DFT results

TPSS run on PtGa (P63/mmc), on the lattice of PtSn finished: DOS near EF (about ±0.2 eV) = 0.333 states/eV per atom, Fermi-surface average of vF = 7.905 10⁵ m/s
DFT (LDA) run on InGaAlSb3 (Imm2) finished: enthalpy of formation = -0.14 eV per atom
MACE-MPA-0 (machine-learned potential) run on Zr2CoNi (P21/m), +1% biaxial strain in the (001) plane, other dimensions held finished: lowest optical phonon frequency at Γ (imaginary shown as negative) = 68.90 1/cm
DFT-HSE06 run on Sr2CaGaN3 (P4/mmm) finished: calculated band gap = 0.39 eV
DFT-r2SCAN run on LuIr3B2 (P6/mmm) finished: enthalpy of formation = -0.73 eV per atom
DFT-HSE06 run on β-KrF2 (P42/mnm) finished: calculated direct band gap = 5.059 eV
TM run on AgCu (P63/mmc) finished: enthalpy of formation = 0.45 eV per atom
SOGGA11 run on AgCuZnSiS4 (I-4) (remark: without LO-TO splitting) finished: highest-frequency Γ mode without LO–TO splitting = 500 1/cm
SCAN0 run on SrGa4O7 (C2/c), -0.75% uniaxial strain along [010] finished: calculated direct band gap = 5.394 eV
SevenNet-l3i5 (machine-learned potential) run on K2CsOI (P4/mmm) finished: enthalpy of formation = -1.27 eV per atom
DFT-PBEsol run on BeZn4SSe4 (R3m), on the lattice of BeCd4SSe4 finished: calculated band gap = 0.84 eV
optB88-vdW run on TiPtNiAl (F-43m) finished: DOS near EF (about ±0.2 eV) = 0.875 states/eV per atom, Fermi-surface average of vF = 2.881 10⁵ m/s
DD-RSH-CAM run on Ba3W2O9 (R-3m) finished: calculated direct band gap = 5.384 eV
HSE06+D3(BJ) run on CuAu3F8 (C2/m) finished: enthalpy of formation = -0.98 eV per atom
DFT-r2SCAN run on Ti3VC2Si2 (P3m1) (remark: doubtful) finished: electron-phonon coupling parameter = 0.553
DFT-PBEsol run on Cd2Mn2SeTe3 (P3m1) (remark: not the ground state) finished: enthalpy of formation = -0.17 eV per atom
r2SCAN50 run on delafossite CuGaO2 (R-3m) finished: calculated band gap = 5.85 eV [observed: band gap 2.55 eV (powder, optical absorption)]
DFT-PBEsol run on ZrPtZn2 (F-43m) finished: cell volume per atom = 15.8 Å^3/atom
r2SCAN+rVV10 run on FePtCoNi5 (P4/mmm) finished: DOS near EF (about ±0.2 eV) = 0.881 states/eV per atom, near-EF spin polarization = -67.16 %, maximum site-projected spin moment = 3.146 Bohr magnetons
PET-OMat-S (machine-learned potential) run on Mo3Pt2Cu3 (P-4m2) finished: cell volume per atom = 14.3 Å^3/atom
HISS run on La2CoNiO6 (R-3), +1.2% shear strain between [11-20] and [1-100] (remark: doubtful: the k-points may have missed a band edge, or a crossing of bands) finished: calculated band gap = 2.43 eV
HISS run on Ti3MoIr2 (Cmmm), +1% biaxial strain in the (001) plane finished: calculated band gap = 0.00 eV
AFQMC run on MgZn2P2 (P-3m1) finished: E_coh = 2.672 eV per atom
DFT-HSE06 run on HfAg2In (F-43m) finished: DOS near EF (about ±0.2 eV) = 0.404 states/eV per atom, Fermi-surface average of vF = 5.991 10⁵ m/s